First-principles data

Within SevenNet-0 (machine-learned potential), the zinc indium tin nitride ZnIn$_4$SnN$_6$ (Cm) (remark: without LO-TO splitting) is found to have a top zone-centre optical mode of 562 cm^-1.
Al$_8$N$_5$P$_3$ (P3m1) was studied in PET-OMat-S (machine-learned potential), where its VRH shear modulus G equals 53.98 GPa, its VRH Young's modulus equals 141.2 GPa, its elastic tensor component C$_{11}$ equals 197.7 GPa, its elastic tensor component C$_{12}$ equals 63.77 GPa, its elastic tensor component C$_{13}$ equals 88.75 GPa and its elastic tensor component C$_{33}$ equals 239.1 GPa.
ZrTaTi2Si4 (Cmmm) (+0.5% uniaxial strain along [100]) was studied in GGA-PBEsol, where its cell parameter a equals 7.382 Å, its b-axis length equals 8.928 Å, its lattice parameter c equals 3.744 Å, its mass per unit volume equals 6.464 g cm⁻³, its mean nearest-neighbour (NN) spacing equals 2.620 Å and its d$_{min}$(Ti–first shell) equals 2.632 Å.
Within GGA-PBE, ordered Ge$_{2.5}$Si$_{0.5}$N$_4$ (R$\bar{3}$m) is found to have a hole conductivity effective mass (directional harmonic mean) of 0.763 m0.
Within DFT-LDA, Pb4SSeTe2 (R3m) (+2% biaxial strain in the (0001) plane) is found to have a V/N of 29.6 A^3/atom.
InB$_7$N$_8$ (Cmm2) was studied in PBEsol+D3(BJ) (remark: doubtful), where its hole conductivity effective mass (directional harmonic mean) equals 0.671 m0.
Within r²SCAN, inverse spinel Co$_2$SnO$_4$ (Imma) is found to have a maximum site-projected spin moment of 2.640 μ_B. In the lab, Co2SnO4 (alloy, Fd-3m) shows an ordered moment of 1.97 μB (for Co, 1.6 K, neutron powder diffraction).
the rubidium manganese antimonide RbMnSb (P4/nmm) (using the CsMnSb cell parameters) was studied in r²SCAN, where its bulk modulus equals 11 GPa.
Within vdW-DF, ZrSnS$_3$Se (P3m1) (-0.75% [1$\bar{1}$00] uniaxial strain) is found to have a hole conductivity effective mass (directional harmonic mean) of 0.308 m0.
zirconium nitride bromide (Pmmn) was studied in PBE+D3(BJ), where its calculated VBM–CBM gap equals 1.81 eV.
Within SevenNet-l3i5 (machine-learned potential), La2TiFeO6 (P4/mmm) is found to have a frequency of the lowest Γ-point optical mode (negative values denote imaginary frequencies) of -222.1 cm^-1.
Al3Sb2As (P3m1) was studied in SevenNet-0 (machine-learned potential), where its frequency of the lowest Γ-point optical mode (negative values denote imaginary frequencies) equals 50.41 cm^-1.
silicon-III (+2% (001) biaxial strain, out-of-plane dimension fixed) was studied in GGA-PBE, where its mean nearest-neighbour (NN) spacing equals 2.345 Å, its d$_{min}$(Si–first shell) equals 2.345 Å and its longest center-to-vertex distance in the Si coordination polyhedron equals 2.440 Å.
IrPtNi6Si8 (Pm) was studied in GGA-PBEsol, where its d$_{min}$(Pt–first shell) equals 2.362 Å and its longest center-to-vertex distance in the Pt coordination polyhedron equals 2.770 Å.
VPtSSe$_3$ (P3m1) was studied in r2SCAN+D3(BJ)-ATM, where its total magnetic moment per atom equals 0.21 μ_B/atom.
the cesium rubidium titanium chloride CsRbTiCl$_6$ (F$\bar{4}$3m) was studied in GGA-PBE, where its mass per unit volume equals 2.821 g cm⁻³, its mean nearest-neighbour (NN) spacing equals 2.659 Å, its cell parameter a equals 10.41 Å and its mean Ti-site bond distance (CN = 6) equals 2.365 Å.
Within DFT-LDA, NiAs-type cobalt arsenide is found to have a V/N of 12.9 A^3/atom. As measured, CoAs (Cmcm) has a volume of 13.43 Å³/atom (diffraction).
Within GGA-PBEsol, ordered Hf$_{0.5}$Zr$_{0.5}$O$_2$ (Pc) (-2.4% (001) biaxial strain) is found to have a conduction-band effective mass of 1.24 m0.
AgBSi (P63/mmc) was studied in GGA-PBEsol, where its V/N equals 13.7 A^3/atom.
Within GGA-PBEsol, In (Im-3m) is found to have an electronic density of states near the Fermi level (within about 0.2 eV) of 0.471 states/eV per atom, a mean Fermi velocity ⟨v$_F$⟩ of 14.88 10⁵ m/s, an elastic tensor component C$_{11}$ of 41.72 GPa, an elastic tensor component C$_{12}$ of 44.97 GPa and an elastic tensor component C$_{44}$ of 10.71 GPa.
Hf5ZrN6 (P-6m2) (-3% biaxial strain in the (0001) plane) was studied in r²SCAN, where its electronic density of states near the Fermi level (within about 0.4 eV) equals 0.264 states/eV per atom and its mean biaxial stress (tension positive) equals -21.45 GPa.
Within GGA-PBEsol, α-nickel(II) sulfide (P6$_3$/mmc) is found to have a (ρλ)_ab of 14.19 10⁻¹⁶ Ω m² and a ρλ along the c-axis of 6.925 10⁻¹⁶ Ω m².
Within GGA-PBEsol, In$_3$PBi$_2$ (P3m1) is found to have a calculated VBM–CBM gap of 0.00 eV.
Within GGA-PBE, Te$_4$Se$_5$ (P1) (P1 configuration, 22% heteroatomic pairs) (remark: doubtful: it includes the strain energy of another functional's geometry) is found to have a relative energy vs. the P1 ordering with 89% heteroatomic pairs of 33.29 meV per atom.
tetragonal lead titanate (P4mm) was studied in r2SCANh, where its calculated VBM–CBM gap equals 2.77 eV.
AlB$_3$N$_4$ (Pm) (-1% [100] uniaxial strain) was studied in GW (G₀W₀@PBEsol), where its calculated direct band gap equals 4.822 eV.
Within GGA-PBE, PbGa (I-4m2) is found to have a calculated VBM–CBM gap of 0.00 eV.
NaBaIn2GaP4 (P-42m) (-1.5% uniaxial strain along [001]) was studied in GGA-PBE, where its strain energy E$_s$ equals 0.693 meV per atom and its longitudinal stress in uniaxial tension (+) or compression (−) equals -0.478 GPa.
Within RPBE, ordered Mg$_{0.5}$Cd$_{0.5}$S (R3m) (+1% (0001) biaxial strain) (remark: without LO-TO splitting) is found to have a top zone-centre optical mode of 311 cm^-1.
Within GGA-PBEsol, the thorium ruthenium germanide ThRu$_2$Ge$_2$ (I4/mmm) (uniaxially strained by +1.6% along [110], zero transverse strain) is found to have an electronic density of states near the Fermi level (within about 0.2 eV) of 0.484 states/eV per atom, a strain energy E$_s$ of 4.217 meV per atom and a longitudinal stress in uniaxial tension (+) or compression (−) of 4.675 GPa.
CaIn$_2$Sn intermetallic (P4/mmm) was studied in PET-OMAD-S (machine-learned potential) (remark: without LO-TO splitting), where its top zone-centre optical mode equals 186 cm^-1.
sodium peroxide (Pm$\bar{3}$m) was studied in PBEsol+D3(BJ) (remark: doubtful: it includes the strain energy of another functional's geometry), where its E$_f$ equals -0.72 eV/atom. Experiment gives Na2O2 (P-62m) a formation enthalpy of -504.6 kJ/mol (298 K).